Computed values

With MACE-MPA-0+D3(BJ) (machine-learned potential), we obtain for a neutral Mo interstitial in WMoSSe3 in Cm (24-atom cell, from the pure elements) an E_f of 1.9 eV.

In the lab, bulk TiSi2 (Fddd) shows a band gap of 0 eV (a metal, no gap). With PW91, we obtain for the (001) surface of C54 TiSi2 in Fddd (6.4 Å film) a calculated energy gap of 0.0 eV.

With PBE, we obtain for the (100) facet of Ru2CoCuAl2 in No. 65 (8.2 Å thick film) an average DOS within approximately ±0.2 eV of the Fermi level of 1.093 states/eV per atom, a spin polarization near EF of -33.17 % and a maximum local spin moment of 1.447 μB.

Calculations on the (100) facet of TiAsTe in No. 71 (3.5 Å thick film) with PBEsol (remark: doubtful) yield an average DOS within approximately ±0.2 eV of the Fermi level of 0.324 states/eV per atom.